Na2Zn2CSe in P4mm, #99 by RPBE+D3 => calculated lowest direct band-gap energy E_dir 0.763 eV
ordered W0.75Mo0.25S2 in P-6m2, #187, [0001]–[11-20] shear strain: +1.2% by HSE06@PBE => calculated lowest direct band-gap energy E_dir 2.051 eV; vs expt.: W0.75Mo0.25S2 (alloy, P63/mmc): band gap 2.27 eV (1 layer, 300 K, scanning tunnelling spectroscopy)
HfSSe, sheet by HSE06@PBE => calculated lowest direct band-gap energy E_dir 2.572 eV
Li3N in P6/mmm, -1.5% biaxial strain in the (10-10) plane by PBE0 => calculated lowest direct band-gap energy E_dir 3.071 eV
NaLi2H3 in P-3m1, #164, uniaxial strain ε = -2% along [11-20] by GW (G0W0 from PBE) => calculated lowest direct band-gap energy E_dir 5.844 eV
Na2Zn2SiSe in P4mm, #99, (001) biaxial strain, ε = +3% by DFT (PBE) (remark: doubtful: the gap is so narrow that the bands may be crossed or inverted) => calculated lowest direct band-gap energy E_dir 0.352 eV
La4YLuO9 in Cm, #8 by rSCAN => calculated lowest direct band-gap energy E_dir 4.417 eV
Pb2AlTaO6 in P4/mmm, #123, [001]–[110] shear strain: +4.5% by DFT (PBE) => calculated lowest direct band-gap energy E_dir 1.500 eV